Simulation summary

According to r2SCAN meta-GGA, α-Ce2S3 [Pnma, #62] has a volume of 24.3 Å³ per atom. When it is measured, the volume is 24.27 Å³/atom (diffraction). According to r2SCAN meta-GGA, GaMn4Ge3 [R3, #146] has a quadrupole coupling size (Ge) of 39.3 MHz and a highest NQR line (Ge) of 6.55 MHz.